Calculated properties

TiF (R-3m), at 1.5 GPa; HISS; DOS near E_F (about ±0.2 eV) 0.233 states/eV per atom; average v_F 1.451 10⁵ m/s
Si4CGe3 (P3m1); DFT-HSE06; heat of formation 0.3 eV/atom
W2S (P4/nmm), on the lattice of Nb2S; M06-SX; DOS near E_F (about ±0.2 eV) 0.474 states/eV per atom
Co4HfTaSi4 (Cmmm); DFT (LDA); DOS near E_F (about ±0.2 eV) 0.458 states/eV per atom
Y3CuSi2Al3 (P-62m); PET-OMAD-S (machine-learned potential); wavenumber of the lowest-lying optical phonon at the Brillouin zone centre (negative if imaginary) 125.8 cm⁻¹
MgCd4S5 (R3m); DFT-r2SCAN (remark: without LO-TO splitting); maximum zone-center phonon frequency (no LO-TO splitting) 372 cm⁻¹
Ba2Cu3S5 (Cmmm), +1% biaxial strain in the (001) plane; N12; average volume per atom 24 Å³/atom
Mg4ZnCdS6 (C2/m); WC (remark: doubtful); electron effective mass 0.30 m_e
Sr2Ni2Si5Ge (Amm2), at 6 GPa; DFT-PBEsol (remark: without LO-TO splitting); maximum zone-center phonon frequency (no LO-TO splitting) 393 cm⁻¹
ScGe2 (Cmcm), +2% biaxial strain in the (001) plane; DFT-HSE06; calculated band gap 0.0 eV [lab value: unstrained ScGe2 (Cmcm): band gap 0 eV (a metal, no gap)]
Li3SeO4F (P-43m); MS2 (remark: doubtful: it includes the strain energy of another functional's geometry); heat of formation -1.7 eV/atom
Zn3PI3 (Pm), -2.4% uniaxial strain along [100]; DFT-r2SCAN; static dielectric constant κ 9
Rh2PdAl (P4/mmm), on the lattice of Rh2CuAl; DFT-r2SCAN; mean NN distance 2.560 Å; ⟨d⟩ from the Pd site to its 8 NNs 2.560 Å
MgPt5 (Cmmm), -0.75% uniaxial strain along [100]; DFT-r2SCAN; DOS near E_F (about ±0.2 eV) 0.757 states/eV per atom
CdZnS2 (R3m), +1.5% shear strain between [0001] and [11-20]; DFT-r2SCAN (remark: without LO-TO splitting); maximum zone-center phonon frequency (no LO-TO splitting) 338 cm⁻¹
LaRhAl4Si2 (P4/mmm); DFT-r2SCAN; heat of formation -0.7 eV/atom